hexagonal CdSe by LDA => computed band gap 0.47 eV [measured: band gap 1.73 eV (bulk)]
Cd2SeTe in P3m1, (11-20) surface, 4.4 Å film by HSE06@PBE => ionization potential 6.18 eV
CrSiTe₃ in R3̄, 2D form, 2 monolayers by LDA => mean electron effective mass 0.61 electron masses
AgVOSe in Pmm2 by r2SCAN => lattice constant a 3.515 Å, lattice constant b 3.856 Å, lattice constant c 5.482 Å
rhombohedral BN, 2D form, layer number N = 1 by LDA => computed smallest direct gap 4.638 eV [measured: BN (hexagonal (layered), P63/mmc): smallest direct gap 6.42 eV (film, 300 K, photocurrent excitation spectroscopy)]
CdSnMoO₆ in P312 by PET-OMat-S (machine-learned potential) (remark: without LO-TO splitting) => highest zone-center phonon frequency 692 cm⁻¹
YScInN₃, (010) thin film, ca. 7 Å thick, in the ordered crystal's own setting by vdW-DF-C09 => electron affinity 2.70 eV
FeN in I-4m2, neutral B interstitial, under +2.4% of biaxial strain in the (001) plane, 32-atom cell by PBEsol => density of states within about 0.4 eV of the Fermi level 0.480 states/eV per atom
SnSTe in P3m1, 2D form, layer number N = 1 by r2SCAN (remark: doubtful) => work function 5.66 eV
ordered MoSSe₀.₅Te₀.₅ in Cm by PBE+D3(BJ) => lattice constant a 12.68 Å, lattice constant b 3.270 Å, lattice constant c 5.649 Å, density 6.627 g/cm³, mean distance to the nearest neighbour 2.476 Å, β of the conventional cell 98.32 °
PbFCl in P63/mmc, (11-20) surface, 6.4 Å film by r2SCAN => electron affinity 2.69 eV
ordered Sc₀.₅Al₀.₅N in P3m1 by WC => computed smallest direct gap 3.266 eV